First-principles data

Crystal, Symmetry, Case, Theory, Remark, Result, measured
monoclinic K₃PSe₃S, Cm, -, r2SCAN, -, mean electron mass 1.59 electron masses, -
2H-GaAs, -, -1.5% isotropic strain within the (112̄0) plane, HSE06, without LO-TO splitting, top optical phonon 275 cm⁻¹, "GaAs (P63mc): highest zone-centre phonon = 267 cm⁻¹ (nanostructure, Raman scattering at room temperature)"
cubic RuTiK₂F₆, Fm3̄m, -, PBEsol+DMFT, -, largest lasting moment of a d shell in the paramagnet 2.916 μB; largest instantaneous moment of a d shell 2.933 μB, -
hexagonal LuCsSe₂, P6₃/mmc, -, LDA, -, calculated band gap 1.66 eV, -
Cs3RbSr2Ca2As4, Fmm2, -, SevenNet-l3i5 (machine-learned potential), -, transverse speed of sound in a polycrystal 1.210 km/s; elastic Debye temperature 118.2 K, -
Be4Te3O, Amm2, -, mBJ, doubtful: so small a gap may close between the k-points, median energy of the optical transitions 5.735 eV, -
orthorhombic W₄TaAl, Cmmm, -, HSE06, -, lowest optical phonon at the zone centre (negative if imaginary) 121.7 cm⁻¹, -
rhombohedral ScYO₃, R3c, -, G0W0+BSE, -, binding energy of the lowest direct exciton 0.760 eV; energy of the lowest bright exciton 5.963 eV; refractive index at 589 nm with excitons 2.094, -